Calculations on ceria (ceric oxide) in Fm-3m ((001)-plane biaxial strain: -0.75%) with MS2 (remark: doubtful) yield an orientationally averaged effective hole mass (harmonic average) of 1.389 m_e.
With PBEsol+D3(BJ), we obtain for ordered Ga0.5Al0.5Sb in P3m1 a computed energy gap of 0.31 eV.
With LDA, we obtain for CaGe2Ni2 in I4/mmm a volume per atom of 15.5 A^3/atom.
Calculations on zinc-blende AlP in F-43m (at 3 GPa) with PBEsol (remark: without LO-TO splitting) yield a highest Γ-point phonon frequency of 452 cm-1. Measurements on AlP (F-43m) at ambient pressure find a zone-centre TO phonon of 54.6 meV (300 K).
With LDA, we obtain for scheelite-type BaMoO4 in I41/a (at 3 GPa) a volume per atom of 15.1 A^3/atom. Experiment gives BaMoO4 (I41/a) at ambient pressure a volume of 16.67 Å³/atom (298 K, diffraction).
With r²SCAN, we obtain for CdTe in P63/mmc a volume per atom of 28.5 A^3/atom. In the lab, CdTe (F-43m) shows a volume of 34.01 Å³/atom (diffraction).
Calculations on Li2CaGeO4 (lithium calcium germanate) in I-42m ((001)-plane biaxial strain: +4.5%) with PBEsol yield a C33 of 124.9 GPa, a C44 of 45.48 GPa, a ΔE vs. the undeformed cell of 21.33 meV/atom, an avg. in-plane stress (+ = tension) of 6.745 GPa, a Poisson's ratio (Hill) of 0.236 and a longitudinal sound velocity vl (polycrystalline) of 6.196 km s⁻¹.
With GFN1-xTB (tight binding), we obtain for cubic boron nitride ((110)-plane biaxial strain: -2%) a computed Eg^dir of 9.790 eV. Measurements on BN (hexagonal layered, P63/mmc) find a smallest direct gap of 6.36 eV (film, 300 K, photocurrent excitation spectroscopy).
Calculations on sphalerite (zinc monosulfide) with PBE0@PBE yield a computed Eg^dir of 4.129 eV. Measurements on ZnS (F-43m) find a band gap of 3.66 eV (β).
With PBEsol, we obtain for Al3Ru2 in I4/mmm a heat of formation of -0.68 eV atom⁻¹.
Calculations on Al3Mg5 in Amm2 with EAM (force field) yield a maximum zone-centre phonon frequency ω_max of the modelled cell of 313.3 cm-1 and a mixing enthalpy (reference states: Mg and Al, both in space group P63/mmc) of 156.9 meV/atom.
With PBEsol, we obtain for alpha-CsCl in Pm-3m (at 1.5 GPa) (remark: without LO-TO splitting) a highest Γ-point phonon frequency of 114 cm-1. Experiment gives CsCl (Pm-3m) a highest zone-centre phonon of 101 cm⁻¹ (film, far-infrared transmission).
Calculations on AlNaSi in P4/nmm with PBEsol yield a heat of formation of -0.09 eV atom⁻¹.
Calculations on AgNiRu2 in P4/mmm with PET-OMat-S (machine-learned potential) yield a volume per atom of 13.9 A^3/atom.
With LDA, we obtain for C15 ZrMo2 in Fd-3m (at 5 GPa) a volume per atom of 17.1 A^3/atom. In the lab, ZrMo2 (Fd-3m) at ambient pressure shows a volume of 18.36 Å³/atom (diffraction).
Calculations on fluorite-type barium dichloride (4 GPa) with GW (G0W0@PBE) yield a computed energy gap of 8.05 eV.
Calculations on 2H-copper indium oxide with PBEsol yield a volume per atom of 13.7 A^3/atom. When CuInO2 (R-3m) is measured, the volume is 13.60 Å³/atom (diffraction).
Calculations on NiAs-type rhodium monotelluride with PBE yield a computed energy gap of 0.00 eV.
Calculations on fluorite-type cobalt disilicide (10 GPa) with PBE (remark: without LO-TO splitting) yield a highest Γ-point phonon frequency of 364 cm-1.
With PBEsol, we obtain for C3HfZr2 in I4/mmm a heat of formation of -0.96 eV atom⁻¹.
With PBE, we obtain for GeHfNi in F-43m ((001)-plane biaxial strain: -1.2%) (remark: doubtful) an electron effective mass m* of 0.65 m_e.
Calculations on wurtzite AlSb in P63mc with PET-OMAD-S (machine-learned potential) yield a Hill shear modulus of 26.80 GPa, a Young's modulus (Voigt–Reuss–Hill average) of 68.67 GPa, a C11 of 89.40 GPa, a C12 of 35.99 GPa, a C13 of 28.92 GPa and a C33 of 104.4 GPa. In the lab, AlSb (F-43m) shows a shear modulus of 32.5 GPa (isotropic average) and a Young's modulus of 83 GPa (polycrystal, 298 K).
Calculations on Ag (metallic silver) in Fm-3m (5 GPa) with PBEsol yield a volume per atom of 16.0 A^3/atom. As measured, Ag (Fm-3m) at ambient pressure has a volume of 17.05 Å³/atom (293 K, diffraction).
With SevenNet-l3i5 (machine-learned potential), we obtain for ZrWN in P4/nmm a heat of formation of -0.20 eV atom⁻¹.